First-principles data

Zn2SnSiN4 in I-4 by HSE -> atomic volume 11.8 Å3/atom
Zn2GaO2N in #36 by HSE -> atomic volume 11.8 Å3/atom
LaNiSbO6 in #149 by r²SCAN -> atomic volume 13.0 Å3/atom
MgZr3CN3 in #221 by r²SCAN -> atomic volume 12.0 Å3/atom
BiO2 in #191 by r²SCAN -> atomic volume 33.0 Å3/atom [measured: BiO2 (P21/m): volume 23.80 Å³/atom (298 K, diffraction)]
YTaNb2O6 in #38 by r²SCAN -> atomic volume 12.8 Å3/atom
TaOF3 in #71 by r²SCAN+rVV10 -> atomic volume 12.6 Å3/atom
Ti2NbO6 in #12 by r²SCAN+U -> atomic volume 10.9 Å3/atom
AgIr2S4 in #12 by HSE -> atomic volume 16.9 Å3/atom
ZrTiRu3RhAlSi in #160 by HSE -> atomic volume 14.1 Å3/atom
Sc3Ti4N7 in #146 by r²SCAN -> atomic volume 10.2 Å3/atom
GaGe8As in #44 by r²SCAN -> atomic volume 22.9 Å3/atom
NbMo2Ga in F-43m, no spin by r²SCAN -> atomic volume 15.9 Å3/atom
VMnFe5Co in #12 by r²SCAN -> atomic volume 11.9 Å3/atom
Mg6BeB2 in P31m by GGA-PBEsol -> atomic volume 17.0 Å3/atom
ZrVGe in I4/mmm by r²SCAN -> atomic volume 17.1 Å3/atom
Ba2WO5 in Cmc21 by r²SCAN -> atomic volume 17.9 Å3/atom
Co2AlGe2 in P2/m by r²SCAN+rVV10 -> atomic volume 13.1 Å3/atom
ordered Cd0.5Zn0.5As2 in #9 by r²SCAN -> atomic volume 25.3 Å3/atom
La4Ge3 in #220 by r²SCAN -> atomic volume 29.6 Å3/atom
corundum-type V2O3 in #167 by r²SCAN -> atomic volume 9.9 Å3/atom [measured: volume 9.91 Å³/atom (diffraction)]
ordered Cs2Hg0.5Cd0.5Sn in #51 by r²SCAN+rVV10 -> atomic volume 44.7 Å3/atom
Si6As8Se3 in #157 by r²SCAN+D4 -> atomic volume 24.2 Å3/atom
NiCu3Zn2 in #123 by r²SCAN -> atomic volume 11.8 Å3/atom
YMg3Sb5Se6S6 in #8 by r²SCANh -> atomic volume 26.7 Å3/atom
In2ON in #123 by r²SCAN -> atomic volume 13.7 Å3/atom
Lu2W3O12 in R-3c by r²SCAN -> atomic volume 21.0 Å3/atom
WCo2 in #139 by r²SCAN -> atomic volume 12.4 Å3/atom
CsAu in #194 by r²SCAN+rVV10 -> atomic volume 38.7 Å3/atom [measured: CsAu (Pm-3m): volume 38.60 Å³/atom (293 K, diffraction)]
ordered Hf0.75Ti0.25SnO3 in #148 by r²SCAN -> atomic volume 17.5 Å3/atom
BiNOF6 in P1, no spin by r²SCAN+rVV10 -> atomic volume 13.5 Å3/atom
Cu3Au3Nb2Se8 in #160 by r²SCAN -> atomic volume 25.2 Å3/atom